Mo1 S6 Sn2 in C2/m, uniaxial [100] strain of -1%; rev-vdW-DF2; average volume per atom 21.4 Å3/atom
C2 Zr3 in P63/mmc; PBE; average volume per atom 15.9 Å3/atom
Cd1 Cl2 in Pnnm; LDA; average volume per atom 23.0 Å3/atom [experiment: Cd1 Cl2 (R-3m): volume 24.94 Å³/atom (diffraction)]
Li1 Mg2 in P-6m2; MEAM (force field); average volume per atom 21.7 Å3/atom
Pt1 S4 Zr1 in P2/m, uniaxial [001] strain of +2%; MACE-MPA-0+D3(BJ) (machine-learned potential); average volume per atom 20.5 Å3/atom
Fe1 Ni1 in R-3m; revTPSS; average volume per atom 10.9 Å3/atom [experiment: Fe1 Ni1 (P4/mmm): volume 11.49 Å³/atom (diffraction)]
Na1 Nb1 O3 in R3m, +2.4% (11-20) biaxial strain; PBE; average volume per atom 13.2 Å3/atom [experiment: unstrained Na1 Nb1 O3 (Pbcm): volume 11.88 Å³/atom (diffraction)]
Ge1 Si1 Ti2 in Pmmm, -1.5% (001) biaxial strain; PBEsol; average volume per atom 14.7 Å3/atom
F6 K3 Mo1 in Fm-3m, at 5 GPa; PBEsol; average volume per atom 16.4 Å3/atom
As1 Ga1 In1 P1 in P1; PBE; average volume per atom 25.0 Å3/atom
CuAu-ordered InGaSb2; PBEsol; average volume per atom 31.3 Å3/atom
Al2 As1 Ga1 Sb2 in Imm2, at 6 GPa; LDA; average volume per atom 24.1 Å3/atom